Simulation summary

Task: estimate the DFT (r2SCAN) result for BaSnBi2 in Cmcm.
Answer: E_form -0.47 eV/atom

Q: What does SevenNet-0 (machine-learned potential) give for Sr2CaAu in Pnma?
A: The E_form is -0.47 eV/atom.

Q: What does SevenNet-l3i5 (machine-learned potential) give for Mn3PtS8 in R-3m (remark: doubtful: it includes the strain energy of another functional's geometry)?
A: The E_form is -0.48 eV/atom.

Q: What does DFT (r2SCAN) give for NiV2F12 in P-1 (remark: doubtful: it includes the strain energy of another functional's geometry)?
A: The E_form is -2.81 eV/atom.

Task: estimate the DFT (r2SCAN) result for Ga2YZn4 in Cmmm.
Answer: E_form -0.34 eV/atom

Task: estimate the vdW-DF3-opt1 result for ClF3PdRb2 in Amm2 (remark: doubtful: it includes the strain energy of another functional's geometry).
Answer: E_form -2.08 eV/atom

Task: estimate the DFT (r2SCAN) result for Al8Co3Cu2Ni2Pt in I4mm.
Answer: E_form -0.60 eV/atom

Task: estimate the DFT (LDA) result for ScNbSi in P4/nmm (remark: doubtful: it includes the strain energy of another functional's geometry).
Answer: E_form -0.66 eV/atom

Task: estimate the DFT (PBEsol) result for GaRh2V in P4/mmm.
Answer: E_form -0.56 eV/atom

Task: estimate the hybrid DFT (HSE06) result for Cl3CrRb in C2/c (remark: not the ground state).
Answer: E_form -1.75 eV/atom

Task: estimate the DFT (r2SCAN) result for Mg3ZnC4N8 in R-3m.
Answer: E_form -0.62 eV/atom

Task: estimate the SCAN result for Cd3MgSe3Te in R3m.
Answer: E_form -0.80 eV/atom

Q: What does hybrid DFT (HSE06) give for AsBa2Bi2Ca2Cd2P in Cm?
A: The E_form is -0.96 eV/atom.

Q: What does r²SCAN+SOC give for SiTiZr in I4/mmm?
A: The E_form is -0.81 eV/atom.

Task: estimate the DFT (PBEsol) result for Ba2MnO4S2U in I4/mmm.
Answer: E_form -2.33 eV/atom

Task: estimate the DFT (PBEsol) result for SeSn in I4/mmm.
Answer: E_form -0.40 eV/atom
Experiment gives SeSn (Pnma) a formation enthalpy of -89.96 kJ/mol, or -0.4662 eV/atom.